{"compound": "cubic Ti2MoAl(1 1 0) slab", "space_group": "Fm-3m", "system": "6.7 Å slab", "method": "DFT (PBE)", "density of states within about 0.2 eV of the Fermi level [states/eV per atom]": 1.114}
{"compound": "marcasite-type ruthenium ditelluride(1 0 0) slab", "system": "13.4 Å slab", "experiment": "bulk RuTe2 (phase not stated): band gap 0.25 eV (thermal gap)", "method": "HSEsol", "computed band gap [eV]": 0.00}
{"compound": "TaNbW2S8", "space_group": "P1", "system": "Bi substituting for W (site 2 of 2), 1 in 4", "method": "DFT-LDA", "density of states within about 0.4 eV of the Fermi level [states/eV per atom]": 0.372}
{"compound": "monoclinic In2GaAl3N6", "space_group": "Cm", "system": "neutral vacancy on the Al sublattice (V_Al) (site 1 of 3), 36-atom supercell, elemental reference states", "method": "DFT (PBEsol)", "defect formation energy [eV]": 9.43}
{"compound": "tetragonal ordered Bi2Zn0.5Cd0.5S4", "space_group": "I-4", "method": "PET-OMAD-S (machine-learned potential)", "energy of formation [eV per atom]": -0.43}
{"compound": "orthorhombic TiTaAl4", "space_group": "Amm2", "system": "Ge incorporated on the Al sublattice (Ge_Al) (site 3 of 4), 1 of 24 replaced", "method": "DFT (PBE)", "substitution energy [eV]": 0.48}
{"compound": "rhombohedral ordered In0.6Ga0.4P0.6As0.4(11-20) slab", "space_group": "R3m", "system": "4.1 Å slab", "method": "DFT (PBEsol)", "surface energy [J/m²]": 0.52}
{"compound": "Fe4SeS3", "system": "sheet", "method": "DFT (PBE)", "computed band gap [eV]": 0.00}
{"compound": "orthorhombic germanium monosulfide", "system": "atomically thin sheet, thickness 1 layer", "experiment": "bulk GeS (Pnma): smallest direct gap 1.6 eV (single crystal, room-temperature absorption)", "method": "PBE0@PBE", "computed smallest direct gap [eV]": 3.161}
{"compound": "rhombohedral ordered InSe0.5S0.5", "space_group": "R3m", "system": "atomically thin sheet, 4 ML", "method": "DFT-LDA", "computed smallest direct gap [eV]": 0.604}
{"compound": "Ni", "system": "(001) film, about 9 Å thick, with Ru for the outermost Ni", "method": "DFT (PBE)", "density of states within about 0.2 eV of the Fermi level [states/eV per atom]": 1.577, "spin polarisation near the Fermi level [%]": -31.07, "largest spin moment on one atom [μB]": 0.523}
{"compound": "orthorhombic Ag2Cd(0 0 1) slab", "space_group": "Immm", "system": "9.0 Å slab", "method": "vdW-DF-cx", "work function [eV]": 4.36}